According to r2SCAN+rVV10 shifted to the HSE06 gap, K3AlTe3 [P21/c] has an onset of direct absorption at 1 per μm of 3.33 eV, a computed onset above band gap of 0.36 eV, an onset of direct absorption at 10 per μm of 3.72 eV, a direct absorption at 589 nm of 0.00 per μm and an efficiency of an ideal solar cell 0.5 μm thick by direct absorption of 2.0 %.

According to r²SCAN, BaGaF5 [P21] has a hole mass (at 7° from [10−1]) of 8.1 m_e and a hole mass (along b) of 16 m_e.

At the r²SCAN level, Nb2CrMn5B2 [No. 127] shows an electrons per atom (filled shells, Nb 4d) of 4.3, a band centre from the Fermi level (filled shells, Nb 4d) of -2.81 eV, an electrons per atom (filled shells, Cr 3d) of 5.1, a band centre from the Fermi level (filled shells, Cr 3d) of -2.68 eV, an electrons per atom (filled shells, Mn 3d) of 5.8 and a band centre from the Fermi level (filled shells, Mn 3d) of -2.58 eV.

According to r2SCAN+rVV10, BaYAgSe2S [Cmcm] has an elastic constant (C44) of 27.1 GPa, an elastic constant (C55) of 30.3 GPa and an elastic constant (C66) of 38.8 GPa.

According to r²SCAN, BaRhPdSb2 [No. 129] has a plasma frequency of 4.28 eV, a rms Fermi velocity of 5.69 ×10⁵ m/s, a resistivity times mean free path of 16.1 ×10⁻¹⁶ Ω m², a lowest plasma frequency of 2.96 eV, a highest plasma frequency of 4.81 eV and a resistivity times mean free path along best axis of 12.8 ×10⁻¹⁶ Ω m².

At the r2SCAN+rVV10 level, In2NbCl6 [No. 14] shows a Neel temperature of 9.8 K, a mean field temperature of 18 K, a Curie Weiss temperature of 14 K, a magnon bandwidth of 18 meV and a fastest magnon speed of 2.9 km/s.

At the r2SCAN shifted to the HSE06 gap level, LiPaO3 [Pnma] shows a refractive index at 589 nm (along a) of 2.37, a refractive index at 589 nm (along b) of 2.26 and a refractive index at 589 nm (along c) of 2.26.

At the r2SCAN+rVV10 level, C14H8Li2O4 [P21/c] shows a volume of 9.3 Å³ per atom.

According to r²SCAN, Nb2VS4 [No. 12] has a mean Bader basin volume (Nb) of 13.1 Å³, a mean Bader basin volume (V) of 10.2 Å³ and a mean Bader basin volume (S) of 21.3 Å³.

At the r2SCAN+rVV10 level, Sr2C2I [No. 2] shows a reflectance (450 nm) of 9 %, a reflectance (550 nm) of 11 %, a reflectance (633 nm) of 22 % and a reflectance (650 nm) of 23 %.

At the r2SCAN+rVV10 level, ordered RbZnSb0.5As0.5 [No. 187] shows an absorption of a small sphere in water (400 to 700 nm) of 6.5 μm²/μm³ and an absorption of a small sphere in water (700 to 1350 nm) of 1.5 μm²/μm³.

According to r²SCAN, LiCmCl4 [No. 88] has a volume of 23.6 Å³ per atom.

According to r2SCAN+U, Ba3Cr2PuO9 [No. 164] has a mean Bader basin volume (Ba) of 21.1 Å³, a mean Bader basin volume (Cr) of 7.8 Å³, a mean Bader basin volume (Pu) of 13.4 Å³ and a mean Bader basin volume (O) of 12.3 Å³.

At the r²SCAN level, ScRu2In [No. 225] shows an electrons per atom (filled shells, Sc 3d) of 1.8, a band centre from the Fermi level (filled shells, Sc 3d) of -1.88 eV, an electrons per atom (filled shells, Ru 4d) of 7.5, a band centre from the Fermi level (filled shells, Ru 4d) of -1.56 eV, an electrons per atom (filled shells, In 5s) of 1.1 and a band centre from the Fermi level (filled shells, In 5s) of -6.30 eV.

At the r²SCAN level, YMnGe [No. 62] shows a volume of 20.0 Å³ per atom. When it is measured, the volume is 19.69 Å³/atom (diffraction).

According to HSE, FrMgAuS2 [Cmme] has a computed least direct gap of 2.92 eV, a computed band gap with spin-orbit coupling of 2.73 eV and a computed least direct gap with spin-orbit coupling of 2.73 eV.

At the HSE level, SrMg14VO16 [No. 47] shows a computed band gap of 2.30 eV.

At the r2SCAN+U level, LiMn3(HPO4)2(PO4) [No. 15] shows a quadrupole coupling size (H) of 0.080 MHz and a highest NQR line (H) of 0.068 MHz.

According to r²SCAN, Ca6Mg5Al2Si11O36 [P1] has a shear modulus of 76.3 GPa, a Young's modulus of 189 GPa, a Poisson ratio of 0.24, a density of 3.30 g/cm³, a hydrostatic bulk modulus of 118 GPa and a universal anisotropy index of 0.31.

According to r²SCAN, Zr3PdGa3 [No. 12] has a permittivity at 633 nm (ε1) of -0.05 and a permittivity at 633 nm (ε2) of 16.

At the r2SCAN+rVV10 level, In2Bi [No. 71] shows a volume of 28.7 Å³ per atom.

At the r²SCAN level, Zr4AlGeC2 [No. 187] shows a nearest neighbours (Zr–C) of 2.30 Å, a nearest neighbours (Zr–Ge) of 2.91 Å and a nearest neighbours (Zr–Al) of 3.04 Å.

According to r2SCAN+U+rVV10, MnCl2·2H2O [No. 12] has an electrons per atom (filled shells, Mn 3d) of 5.2, a band centre from the valence band top (filled shells, Mn 3d) of -2.35 eV, an electrons per atom (filled shells, O 2p) of 5.1, a band centre from the valence band top (filled shells, O 2p) of -5.03 eV, an electrons per atom (filled shells, H 1s) of 0.4 and a band centre from the valence band top (filled shells, H 1s) of -7.84 eV.

At the r2SCAN+rVV10 level, CdGa2I2Br2 [No. 12] shows an electron mass (along b) of 0.46 m_e, an electron mass (at 10° from c) of 0.72 m_e and an electron mass (at 10° from the normal to the bc plane) of 1.9 m_e.